HgZnCd4S4Se2 (space group Cm, monoclinic) | DFT (PBEsol) | bulk modulus B0 60 GPa
Ni5Pt3 (space group Cmmm, orthorhombic), substitutional Au impurity at the Pt site (next to 8 Ni and 4 Pt), on 1 of 12 sublattice sites | PET-OMat-S (machine-learned potential) | energy of substitution 0.5 eV
Sc6ZrS8 (space group Fm-3m), Se substituting for S (6-fold site), 1 in 32 | DFT (LDA) (remark: doubtful: it includes the strain energy of another functional's geometry) | energy of substitution 1.0 eV
GaZn2NaO4 (space group I-42m, tetragonal) | DFT (r2SCAN) | E_f -1.8 eV per atom
SnGeSe3 (space group P-31m, trigonal) | vdW-DF3-opt2 | density of states N(E) averaged over approximately EF ± 0.2 eV 0.438 states/eV per atom
IrRe3Ta4 (space group Pmmm, orthorhombic) | TPSS (remark: doubtful: it includes the strain energy of another functional's geometry) | E_f -0.4 eV per atom
ZrPdAl5 (space group P4/mmm), Zn substituting for Al (11-fold site), 1 in 20 | AM05 | density of states N(E) averaged over approximately EF ± 0.4 eV 0.376 states/eV per atom
Ag2GeS3 (space group P21/c, monoclinic), (010)-oriented surface, d_slab = 9.7 Å | TM (remark: doubtful: it includes the strain energy of another functional's geometry) | specific surface energy 0.2 J/m^2
AgIrBa2N (space group P4/mmm, tetragonal), substitutional C impurity at the N site, on 1 of 6 sublattice sites | r²SCAN+D3(BJ)-ATM+SOC | density of states N(E) averaged over approximately EF ± 0.4 eV 0.380 states/eV per atom
Al4CoPtRu2 (space group P4/mmm, tetragonal) | DFT (PBEsol) | density of states N(E) averaged over approximately EF ± 0.4 eV 0.457 states/eV per atom
NiCo2HfSi5 (space group P3m1, trigonal), neutral Si vacancy (site 4 of 5), 36 atoms per supercell | hybrid DFT (HSE06) | density of states N(E) averaged over approximately EF ± 0.4 eV 0.254 states/eV per atom
TiHfSe2Te2 (space group Cm, monoclinic), nanosheet, 1 ML | HSE06+D3(BJ) (remark: doubtful: it includes the strain energy of another functional's geometry) | E_f -0.9 eV per atom
Cu2V (space group P6/mmm, hexagonal), (10-10)-oriented surface, d_slab = 14.3 Å | hybrid DFT (HSE06) (remark: doubtful: it includes the strain energy of another functional's geometry) | specific surface energy 2.4 J/m^2
Ge3As2P (space group C2/m, monoclinic), nanosheet, 2-layer stack | HSE06+D3(BJ) | EA 3.7 eV
TiHfMg2N4 (space group P2/m, monoclinic), substitutional Ta impurity at the Hf site, on 1 of 4 sublattice sites | SG4 | calculated largest gap near EF 0.529 eV | calculated energy gap between occupied and unoccupied states 0.000 eV
Hf3Te2 (space group I4/mmm), Cd substituting for Hf (10-fold site), 1 in 15 | rev-vdW-DF2 | energy of substitution 1.0 eV
AgMgF4 (space group P21/c, monoclinic), (001)-oriented surface, d_slab = 13.5 Å | r²SCAN+SOC | E_vac − EF 7.2 eV
Cs2NaFeCl6 (space group I4/mmm) | r²SCAN+rVV10 | maximum local spin moment 4.066 Bohr magnetons [expt.: Cs2NaFeCl6 (Fm-3m): ordered moment = 3.4 μB (for Fe, 1.5 K, neutron powder diffraction)]
Cu3Ni4Co (space group P2/m, monoclinic), neutral antisite Cu on the Co sublattice, 32 atoms per supercell | hybrid DFT (HSE06) | density of states N(E) averaged over approximately EF ± 0.4 eV 0.252 states/eV per atom | DOS spin polarization near EF -16.45 % | M_tot per cell 18.99 Bohr magnetons | maximum local spin moment 2.282 Bohr magnetons
Hf2SrBa2O7 (space group I4/mmm, tetragonal), neutral Ba vacancy, 24 atoms per supercell | hybrid DFT (HSE06) | calculated largest gap near EF 4.630 eV | calculated energy gap between occupied and unoccupied states 0.000 eV | M_tot per cell 2 Bohr magnetons | maximum local spin moment 0.500 Bohr magnetons
ZrIrSn (space group P-62c), In substituting for Sn, 1 in 12 | rev-vdW-DF2 (remark: doubtful: it includes the strain energy of another functional's geometry) | energy of substitution 0.0 eV
CuTiSb (space group I4/mmm, tetragonal), neutral Ti vacancy, 30 atoms per supercell | DFT (r2SCAN) | average outward displacement of the defect's nearest neighbors -0.065 angstrom | maximum host-atom displacement Δr_max 0.204 angstrom
PtSnHfS6 (space group P312, trigonal), nanosheet, 4-layer stack | r²SCAN+rVV10 (remark: doubtful: the cell may not be fully relaxed) | VBM depth below vacuum 6.7 eV
MoReNb4 (space group P2/m, monoclinic) | optPBE-vdW | density of states N(E) averaged over approximately EF ± 0.4 eV 0.645 states/eV per atom